Y2Al3Si2 (C2/m): theory against experiment

Volume. Calculations give 19.17 Å³/atom with PET-OMat-S (machine-learned potential), 19.08 Å³/atom with MACE-MPA-0 (machine-learned potential), 18.72 Å³/atom with r²SCAN+D3(BJ), 18.66 Å³/atom with GGA-PBEsol, 19.18 Å³/atom with GGA-PBE, 19.16 Å³/atom with the RPA on the volume (on r²SCAN's orbitals), 18.87 Å³/atom with mBEEF, 18.12 Å³/atom with DFT-LDA, 19 Å³/atom with HSE, 19.04 Å³/atom with r²SCAN, 18.92 Å³/atom with r²SCAN+rVV10, 19.03 Å³/atom with r²SCAN+SOC and 19.1 Å³/atom with PET-MAD-S 1.6 (machine-learned potential). Measurements give 19.11 Å³/atom (293 K, diffraction).